When thallium barium tin telluride (Tl2BaSn2Te4) (C2/m, no. 12) is calculated with GGA-PBEsol, the heat of formation is -0.55 eV per atom.

We ran r2SCAN meta-GGA on TaNbCo3Ag (R3m) (remark: without LO-TO splitting) and found that its top zone-centre optical mode is 377 cm⁻¹.

We ran HSE06+D3 on ruthenium oxide (RuO4) (C2/c, no. 15) and found that its shortest O–X distance (X in the first shell) is 1.670 Å and its longest O–neighbour distance in the first coordination sphere is 1.670 Å.

When gamma′-Ni3Al (ε_biax = +1.6% in the (001) plane, all other strains zero) is calculated with optB86b-vdW+SOC, the electronic density of states near the Fermi level (within about 0.2 eV) is 0.937 states/eV per atom, the largest on-site spin moment is 0.247 Bohr magnetons and the max. abs. orbital moment on a single atom is 0.016 Bohr magnetons. Experiment gives unstrained Ni3Al (cubic Cu3Au type (L1_2), Pm-3m) an ordered moment of 0.075 μB (for Ni, magnetisation).

When Cd2Pb2AsP2Sb (C2) is calculated with PET-MAD-S 1.6 (machine-learned potential), the V/N is 29.8 A^3/atom.

When Cd3STe2 (P-3m1, no. 164) is calculated with r2SCAN meta-GGA, the density ρ is 6.802 g/cm^3, the mean nearest-neighbour distance is 2.910 Å, the length of lattice vector a is 4.148 Å, the unit cell dimension c is 10.23 Å and the mean distance d_avg of the 6 nearest atoms from the Cd site is 2.943 Å.

When zinc indium tin nitride (ZnIn2SnN4) (I-42m, no. 121) is calculated with GGA-PBEsol, the V/N is 14.4 A^3/atom.

We ran GGA-PBEsol on Zr3VCN (Imm2, no. 44) (remark: without LO-TO splitting) and found that its top zone-centre optical mode is 696 cm⁻¹.

When Ir3Pd3Ge2Si (Amm2, no. 38) is calculated with MACE-MPA-0 (machine-learned potential) (remark: doubtful: the cell is unstable against strain in DFT), the bulk modulus B is 204 GPa.

When ordered Sn0.6Si0.4 (I4_1/amd, no. 141) is calculated with GFN1-xTB (tight binding), the bulk modulus B is 66 GPa.

We ran GGA-PBEsol on intermetallic WRuAl2 (P4/mmm, no. 123) and found that its electronic density of states near the Fermi level (within about 0.2 eV) is 0.726 states/eV per atom, its Fermi velocity averaged over the Fermi surface is 4.531 10⁵ m/s, its elastic stiffness c11 is 289.6 GPa, its elastic stiffness c12 is 192.2 GPa, its elastic stiffness c13 is 166.7 GPa and its elastic stiffness c33 is 255.8 GPa.

When Ga3AlP2As2 (Amm2, no. 38) is calculated with r²SCAN0, the calculated band gap Eg is 2.80 eV.

We ran HSE06+D3(BJ) on ordered Zr0.5Ti0.5Te2 (P2/m, no. 10) (-1.2% isotropic strain within the (100) plane) and found that its lowest q = 0 optical phonon frequency ν_opt (minus sign if imaginary) is 73.56 cm⁻¹.

We ran vdW-DF-C09 on intermetallic MnFe2Pd3 (P4/mmm, no. 123) (remark: not the ground state) and found that its electronic density of states near the Fermi level (within about 0.2 eV) is 0.703 states/eV per atom, its spin polarization near EF is -59.84 % and its largest on-site spin moment is 3.642 Bohr magnetons.

When francium lutetium silver bromide (Fr2LuAgBr6) (Fm-3m, no. 225) (ε_[110] = +0.75%, uniaxial) is calculated with GGA-PBEsol, the lowest q = 0 optical phonon frequency ν_opt (minus sign if imaginary) is 17.90 cm⁻¹, the mean clamped-ion dielectric constant is 3.917 and the directionally averaged long-wavelength refractive index is 1.979.

We ran r²SCAN+rVV10 on Cd2MnI5Cl (Cm, no. 8) and found that its shortest Cd–X distance (X in the first shell) is 2.759 Å and its longest Cd–neighbour distance in the first coordination sphere is 3.023 Å.

We ran HSE06 hybrid DFT on TiCrNiAl (F-43m) and found that its lowest q = 0 optical phonon frequency ν_opt (minus sign if imaginary) is 146.9 cm⁻¹.

When copper gallium tin telluride (CuGaSnTe4) (I-4, no. 82) is calculated with HSE06 hybrid DFT, the lowest q = 0 optical phonon frequency ν_opt (minus sign if imaginary) is 53.59 cm⁻¹.

We ran HSE06 hybrid DFT on intermetallic CuIn (P6_3/mmc, no. 194) (ε_[1-100] = -3%, uniaxial) and found that its electronic density of states near the Fermi level (within about 0.2 eV) is 0.375 states/eV per atom and its Fermi velocity averaged over the Fermi surface is 12.01 10⁵ m/s.

We ran r2SCAN meta-GGA on Ga5PAsSb3 (R3m, no. 160) (-0.8% isotropic strain within the (10-10) plane) and found that its E_strained − E_unstrained is 1.210 meV atom⁻¹ and its mean in-plane stress (negative in compression) is -0.986 GPa.

We ran r²SCAN+rVV10+SOC on lead mercury sulfide (Pb4HgS5) (I4, no. 79) and found that its V/N is 25.2 A^3/atom.

When intermetallic Sc2HfIr2 (P-3m1, no. 164) is calculated with GGA-PBEsol, the elastic stiffness c33 is 185.0 GPa, the elastic stiffness c44 is 69.35 GPa, the direction-averaged Drude plasma frequency is 4.419 eV, the in-plane Drude plasma frequency is 4.265 eV, the unscreened plasma frequency along c is 4.712 eV and the product of resistivity and electron mean free path, averaged over directions is 13.59 10⁻¹⁶ Ω m².

We ran HISS on AgHg2LuSe2S2 (Cm) and found that its calculated direct band gap is 1.248 eV and its direction-averaged hole mass mh (harmonic mean) is 0.845 m0.

We ran HSE06 hybrid DFT on intermetallic Cd2AgAu5 (I4/mmm, no. 139) and found that its bulk modulus B is 118 GPa.